Computed values

| compound | symmetry | system | experiment | method | mean atomic volume [A^3/atom] |
|---|---|---|---|---|---|
| anti-CdI2-type dititanium monoxide | - | under an applied pressure of 4 GPa | - | LAK | 12 |
| GaAlO3 | #161 | - | - | SevenNet-l3i5 (machine-learned potential) | 9 |
| Mg2SnSiO6 | #146 | uniaxial strain ∥ [0001]: +2.4% | - | PBE | 10 |
| HfTiSe2Te2 | #10 | - | - | MACE-MPA-0 (machine-learned potential) | 28 |
| NaSrNiF6 | #163 | - | - | PBE+U | 15 |
| CdZnSe2 | P-4m2 | - | - | PBEsol | 25 |
| SnGe2SiO8 | #47 | - | - | PBEsol | 10 |
| AlBNAs | #187 | - | - | r²SCAN+D3(BJ)+SOC | 16 |
| NbTiSe3Te | P3m1 | +1.5% biaxial strain in the (0001) plane | - | r²SCAN+rVV10 | 24 |
| lanthanum silver oxysulfide (LaAgOS) | #156 | uniaxial strain ∥ [1-100]: +2.4% | unstrained LaAgOS (P4/nmm): volume = 18.53 Å³/atom (diffraction) | PBE | 23 |
| HfTiV2O8 | #21 | - | - | rSCAN | 12 |
| ScIn3O6 | #146 | uniaxial strain ∥ [0001]: -1% | - | PBEsol | 12 |
| GePbCSn | #156 | - | - | AM05 | 22 |
| copper zinc tin selenide (Cu2ZnSnSe4) | #121 | uniaxial strain ∥ [100]: +0.8% | unstrained Cu2ZnSnSe4 (I-42m): volume = 22.93 Å³/atom (diffraction) | PBE | 24 |
| δ′-dititanium nitride | - | - | volume = 12.58 Å³/atom (diffraction) | LDA | 12 |
| ordered Cd0.5Hg0.5Te | #156 | uniaxial strain ∥ [11-20]: -2% | - | Stillinger-Weber (force field) | 34 |